DFT results

| crystal | symmetry | theory | result |
|---|---|---|---|
| LiNi2(PO4)2 | No. 38 | r²SCAN | average volume per atom 9.8 Å³ per atom |
| Mg2SiS4 | No. 82 | GGA-PBE | average volume per atom 22.8 Å³ per atom |
| ScTc3C | Pm-3m | r²SCAN | maximum local magnetic moment 0.51 μB; saturation magnetisation μ_0M_s 0.39 T; unsigned degree of spin polarisation at EF 12 %; E(lowest non-FM order) − E(FM) 28 meV per magnetic atom |
| Na3LuSb2 | No. 137 | HSE | computed Eg^dir 2.20 eV |
| Cs5Al4F17 | P4/mmm | r²SCAN | average volume per atom 15.7 Å³ per atom |
| PrRe2Si2 | No. 74 | GGA-PBE | elastic shear modulus 92.4 GPa; Young's modulus 228 GPa |
| MgWN2 | P63/mmc | r²SCAN | computed Eg^dir 1.88 eV |
| Na5EuO4 | P-42m | the Hubbard-I limit (on PBEsol, with multiplets scaled to measurement) | ECT (VB → 4f) 2.8 eV; rare-earth valence (Hubbard-I) 3 |
| LaTaO4 | No. 15 | GGA-PBE | E_form -3.23 eV per atom |
| PF3 | P213 | r2SCAN+D4 | average volume per atom 18.0 Å³ per atom |
| Pb2NiMnO6 | No. 146 | r2SCAN+U | computed Eg^dir 0.85 eV |
| CrOF3 | No. 136 | r2SCAN+rVV10 | E_form -2.24 eV per atom |
| K2Ag4Se3 | No. 12 | r²SCAN | density 5.49 g cm⁻³; energy relative to the most stable decomposition products -12 meV/atom; E_coh 2.94 eV per atom |
| SrLaCuFeO5 | Pmmm | r2SCAN+U | average volume per atom 12.8 Å³ per atom |
| EuAg | No. 62 | GGA-PBE | net spin moment 3.60 μ_B/atom |
| YHBr2 | No. 194 | HSE | computed Eg 4.59 eV |